DFT results

crystal & space group & method & volume per atom [Å³/atom] & expt. \\
\hline
Heusler InPd$_2$Er & - & CHGNet 0.3.0 (machine-learned potential) & 19.4 & volume 18.63 Å³/atom (diffraction) \\
LaH2Cl & C2/m & r2SCAN+D3(BJ) & 17.2 & - \\